DFT results

[PET-MAD-S 1.6+D3(BJ) (machine-learned potential)] zinc metasilicate in C2/m, monoclinic, +2% uniaxial strain along [010] (remark: without LO-TO splitting): top zone-centre optical mode = 935 cm⁻¹
[r2SCAN meta-GGA] YSc2Ga2N5 in Imm2, orthorhombic, -1.6% uniaxial strain along [001]: d_max from Y to its first coordination shell = 2.365 angstrom, ⟨ε_⊥⟩ = 0.368 %
[MS2] lithium hydrosulfide in Pmc2_1, orthorhombic (remark: doubtful: it includes the strain energy of another functional's geometry): total energy with respect to the Pcca structure = -0.040 meV per atom
[PBE+D3(BJ)] alpha-tin monoxide, -0.8% biaxial strain in the (001) plane: electronic DOS in a window of about ±0.2 eV centered on the Fermi energy = 0.048 states/eV per atom, elastic strain energy = 1.395 meV per atom, mean in-plane stress (negative in compression) = -1.379 GPa
[DFT-LDA] Y2Al3BN6 in Cm, monoclinic (remark: doubtful: it includes the strain energy of another functional's geometry): enthalpy of formation = -1.47 eV atom⁻¹
[PBE+D3(BJ)] alpha-magnesium chloride in R-3m, rhombohedral, +1.2% biaxial strain in the (0001) plane: out-of-plane strain ε_⊥ for the (0001) orientation = -0.768 %
[DFT-LDA] Mn2SnMoO7 in Cm, monoclinic, -1% biaxial strain in the (001) plane: V/N = 13.2 A^3/atom
[RPBE] ordered Mg0.75Zn0.25O in Pm-3m, cubic: K_0 = 144 GPa
[RPBE] rocksalt lithium bromide, at 15 GPa: V/N = 15.9 A^3/atom; vs observed: LiBr (Fm-3m) at ambient pressure: volume = 20.81 Å³/atom (diffraction)
[LAK] lanthanum metaborate in C2, monoclinic (remark: doubtful: it includes the strain energy of another functional's geometry): enthalpy of formation = -2.98 eV atom⁻¹
[GLLB-SC] ordered Mg0.5Zn0.5S5 in C2/m, monoclinic: computed E_g = 1.93 eV
[DFT (PBE)] ZrSi2N4 in Pm, monoclinic, -3.6% uniaxial strain along [010], other dimensions held (remark: doubtful): hole conductivity effective mass (directional harmonic mean) = 1.335 m_0
[PET-OMAD-S (machine-learned potential)] ordered GeTe0.25Se0.75 in R3m, rhombohedral, at 4 GPa (remark: without LO-TO splitting): top zone-centre optical mode = 163 cm⁻¹
[DFT (PBE)] InSn2N in P6_3/mmc, hexagonal: enthalpy of formation = 0.29 eV atom⁻¹
[HSE06 hybrid DFT] ordered In0.2Ga0.8N in I-4m2, tetragonal: computed direct band gap = 2.201 eV; vs observed: In0.2Ga0.8N (alloy, P63mc): band gap = 2.4 eV (film, 298 K, n-type, corrected for Fermi energy using interpolated electron mass, resonant Raman scattering)
[PBE+U] YV3Fe4O12 in C2/m: highest spin magnetic moment among all atomic sites = 4.270 μ_B